Simulation summary

rock-salt PbSe in Fm-3m | DFT-LDA | calculated E_gap 0.00 eV; vs observed: band gap 0.27 eV (halite)
GeNbTa in P3m1 | DFT-LDA | calculated E_gap 0.00 eV
Ir3Rh in P-6m2 | DFT (PBEsol) | average volume per atom 14.0 A^3/atom
AlBPSb in P3m1, at 3 GPa | r2SCAN meta-GGA | average volume per atom 18.9 A^3/atom
B3 BeSe, -2.25% biaxial strain in the (001) plane | rSCAN | average volume per atom 16.7 A^3/atom
rock-salt LaSb in Fm-3m | DFT (PBE) (remark: without LO-TO splitting) | highest optical phonon frequency at Γ 118 cm^-1
AuZn in Pm-3m, on the lattice of CuZn | DFT-LDA | DOS within ~0.2 eV of EF 0.196 states/eV per atom | average vF 16.06 10⁵ m/s
tetragonal GeS2 in I-42d | rSCAN | average volume per atom 24.0 A^3/atom; vs observed: volume 22.88 Å³/atom (diffraction)
fluorite-type H2V | r2SCAN meta-GGA | average volume per atom 6.1 A^3/atom; vs observed: volume 6.49 Å³/atom (diffraction)
cristobalite-type AsBO4 in I-4, at 6 GPa | r2SCAN meta-GGA | calculated minimum direct band gap 5.836 eV
CHfN2Ti2 in I4mm | DFT (PBEsol) | elastic stiffness coefficient c33 534.6 GPa | elastic stiffness coefficient c44 168.6 GPa | ħω_p (directional average) 5.782 eV | ab-plane unscreened plasma frequency 6.532 eV | intraband plasma frequency ωp (E ∥ c) 3.870 eV | directionally averaged resistivity–mean free path product 9.784 10⁻¹⁶ Ω m²
SrGaGeH in P3m1 | DFT (PBEsol) | B0 52 GPa
ordered Rb0.5K0.5MgF3 in Fm-3m | DFT (PBEsol) | E_form -3.30 eV/atom
zincblende CdTe in F-43m | revPBE+D3(BJ) | average volume per atom 34.6 A^3/atom; vs observed: volume 34.01 Å³/atom (diffraction)
w-BN in P63mc, +2.25% shear strain between [11-20] and [0001] | AM05 | calculated E_gap 5.08 eV; vs observed: unstrained BN (hexagonal, P63/mmc): band gap 6.4 eV (approximate)
rock-salt SrSe in Fm-3m, -2.4% uniaxial strain along [110], other dimensions held | DFT (PBEsol) (remark: doubtful) | effective mass of electrons 0.36 m_e